Computed values

compound; space group; case; method; remark; result; measured
caesium sulfide; P63/mmc; at the lattice parameters of Cs2Se; PBE+D3; -; "elastic constant C33 16.38 GPa; elastic constant C44 9.70 GPa"; -
ordered Cd0.5Zn0.5S0.2Te0.8; Cm; +2% isotropic strain within the (100) plane; GGA-PBEsol; -; "longest distance from Cd to its first shell of neighbours 2.800 Å; strain normal to the (100) plane -1.432 %"; -
ordered ZrS0.5Se1.5; P3m1; -; GFN1-xTB (tight binding); doubtful: it relaxed to a cell whose proportions differ from the given one's by over 8%; "elastic constant C33 68.74 GPa; elastic constant C44 4.49 GPa; Poisson's ratio (Hill average) 0.361"; -
Sc5Al2N7; C2/m; -1.5% isotropic strain within the (001) plane; GGA-PBEsol; -; volume 10.2 Å³ per atom; -
RbKBrI; P4/mmm; +3.6% biaxial strain in the (001) plane, other dimensions held; r²SCAN; -; hole mass (harmonic mean over directions) 1.540 m_e; -
WNbO4; Cmmm; -1.5% uniaxial strain along [010], other dimensions held; SCAN; -; density of states within about 0.2 eV of the Fermi level 0.457 states/eV per atom; -
vanadium monoselenide; Cmcm; at a pressure of 4 GPa; GGA-PBE; -; largest spin moment on one atom 1.964 μB; -
Ta6AlSb; Pm-3; -; PET-OMAD-S (machine-learned potential); -; bulk modulus 179 GPa; -
In2AlPAs2; Imm2; sheared by +4.5% between the [010] and [001] axes; HSE06@PBE; -; theoretical smallest direct gap 1.206 eV; -
Ti2NbTa2C5; R3m; -3% axial strain along [0001] at fixed cross-section; LAK; -; density of states within about 0.2 eV of the Fermi level 0.279 states/eV per atom; -
ordered Cd0.5Zn0.5S0.5Se0.5; P3m1; +2.4% isotropic strain within the (0001) plane; Stillinger-Weber (force field); without LO-TO splitting; top optical phonon 416 cm⁻¹; -
rocksalt indium monotelluride; -; at a pressure of 1 GPa; GGA-PBEsol; -; volume 28.4 Å³ per atom; InTe (Fm-3m) at ambient pressure: volume 29.22 Å³/atom (diffraction)
Ba2TiSnO6; P4/mmm; (100) biaxial strain, ε∥ = +1.6%, ε⊥ = 0; GGA-PBEsol; -; "mean distance to the nearest neighbour 2.184 Å; shortest distance from Sn to its first shell of neighbours 2.034 Å; longest distance from Sn to its first shell of neighbours 2.140 Å"; -
GeSi2; Cm; +1.6% uniaxial deformation along [010]; Tersoff (force field); -; volume 23.2 Å³ per atom; -
ordered Mg0.6Cd0.4O; Immm; +1% isotropic strain within the (001) plane; PBE0+D3(BJ); doubtful: the step to a band edge, which was taken from another method's bands, may not hold here; theoretical band gap 3.59 eV; -
half-Heusler CoMnSb; -; -; GGA-PBEsol; -; bulk modulus 140 GPa; -
Zr8N5; P-4m2; -; r²SCAN+rVV10; doubtful: it includes the strain energy of another functional's geometry; energy of formation -1.63 eV per atom; -
Pb2TiMnO6; P4/mmm; -2% isotropic strain within the (001) plane; GGA-PBE; -; "lattice constant a 3.856 Å; lattice constant c 7.938 Å; density 8.627 g/cm³; mean distance to the nearest neighbour 2.085 Å; shortest distance from Mn to its first shell of neighbours 1.926 Å; longest distance from Mn to its first shell of neighbours 1.928 Å"; -
AgCuCr2O4; C2/m; +6.75% shear strain between [100] and [010]; PBE+rVV10L+U; -; net moment 0.75 μB per atom; -
In2BiBr; P-6m2; -; rev-vdW-DF2; -; volume 37.5 Å³ per atom; -
Y2NAs; P3m1; -; GGA-PBEsol; -; theoretical smallest direct gap 1.306 eV; -
IrRhAl2; P4/mmm; +1% biaxial strain in the (001) plane; r²SCAN; -; "lattice constant a 3.014 Å; lattice constant c 5.930 Å; density 10.76 g/cm³; mean distance to the nearest neighbour 2.592 Å; shortest distance from Ir to its first shell of neighbours 2.606 Å; longest distance from Ir to its first shell of neighbours 2.606 Å"; -
MoWO4; Cmmm; -; LDA; doubtful: it includes the strain energy of another functional's geometry; energy of formation -2.32 eV per atom; -
ordered Ga0.5Al0.5N; P3m1; +1.5% isotropic strain within the (0001) plane; GGA-PBE; -; static permittivity 10.0; -
Pb2BiNbO6; Pmm2; -; B3LYP; -; theoretical band gap 2.79 eV; -
LaYAl2O6; R32; +1.5% isotropic strain within the (10-10) plane; GGA-PBE; doubtful: the cells may differ in a second way, such as a distortion that only some of them made, so their differences needn't come from the stated change; theoretical smallest direct gap 4.287 eV; -
SnZnSeTe; P4/mmm; -; PET-MAD-S 1.6 (machine-learned potential); -; volume 25.5 Å³ per atom; -
RhCoAl2; P4/mmm; -; GGA-PBEsol; -; volume 12.3 Å³ per atom; -
HgCdSe2; P3m1; at 2 GPa; GGA-PBE; -; "lattice constant a 4.344 Å; lattice constant c 7.097 Å; density 6.741 g/cm³; mean distance to the nearest neighbour 2.655 Å; shortest distance from Cd to its first shell of neighbours 2.648 Å; longest distance from Cd to its first shell of neighbours 2.653 Å"; -
In2Ge4O11; P-1; -; r²SCAN+D3(BJ); doubtful; hole mass (harmonic mean over directions) 6.522 m_e; -
ordered Si0.375Ge0.625; P3m1; -; PET-OMat-S (machine-learned potential); -; energy of formation 0.02 eV per atom; -
Co2Pd; I4/mcm; -; GGA-PBEsol; -; volume 13.1 Å³ per atom; -